## 27R-silicon carbide, ε_biax = +1.6% in the (0001) plane, all other strains zero
DFT-r2SCAN results
lowest optical-branch frequency at the BZ center (negative for an imaginary mode): 103.0 1/cm
ε∞ (isotropic average): 6.698
isotropically averaged refractive index n(λ → ∞): 2.588
birefringence Δn (ne − no): 0.022
experimental value: unstrained SiC (6-layer polytype, P63mc): size of the birefringence 0.043 (at 589 nm, Thibault's sodium-light value); unstrained SiC (hexagonal, P63mc): refractive index 2.75 (single crystal, at 413.3 nm, 298 K); unstrained SiC (α): electronic permittivity 6.7 (from n squared)

## Ba₂Ag₂S₂Se in C2/m, No. 12, under biaxial strain of +1.5% in the (001) plane
DFT-HSE06 results
lowest optical-branch frequency at the BZ center (negative for an imaginary mode): 40.33 1/cm

## Ti5Pd in Cmmm, +1% uniaxial strain along [100]
DFT-r2SCAN results
lowest optical-branch frequency at the BZ center (negative for an imaginary mode): 58.79 1/cm

## GaSBr in Pmn2₁, No. 31
BEEF-vdW results
lowest optical-branch frequency at the BZ center (negative for an imaginary mode): 43.68 1/cm

## gamma-germanium(IV) nitride, -2% axial strain in the [001] direction
Hartree-Fock results
lowest optical-branch frequency at the BZ center (negative for an imaginary mode): 157.7 1/cm

## Ti3TaO in Pm-3m
LDA+U results
lowest optical-branch frequency at the BZ center (negative for an imaginary mode): 189.3 1/cm

## LaScO₂Te in I4mm, No. 107
DFT-PBEsol results
lowest optical-branch frequency at the BZ center (negative for an imaginary mode): 73.47 1/cm
ε∞ (isotropic average): 8.539
isotropically averaged refractive index n(λ → ∞): 2.922

## GeFBr in Pmn2₁, No. 31
r2SCAN+rVV10 results
lowest optical-branch frequency at the BZ center (negative for an imaginary mode): 38.47 1/cm

## aluminium niobate in I4₁md, No. 109, shear strain of +1.5% between the [001] and [100] directions
MACE-MPA-0 (machine-learned potential) results
lowest optical-branch frequency at the BZ center (negative for an imaginary mode): 114.9 1/cm

## BaSrAg₄Ge₂Si₂ in Amm2, No. 38, ε_biax = +4.5% in the (001) plane, all other strains zero
SevenNet-l3i5 (machine-learned potential) results
lowest optical-branch frequency at the BZ center (negative for an imaginary mode): 38.28 1/cm

## Cs₂Na₃LiBiAs in Pm, No. 6
DFT (LDA) results
lowest optical-branch frequency at the BZ center (negative for an imaginary mode): 30.06 1/cm

## Na₂CuAsTe₄ in I4̄2m, No. 121
DFT-r2SCAN results
lowest optical-branch frequency at the BZ center (negative for an imaginary mode): 34.59 1/cm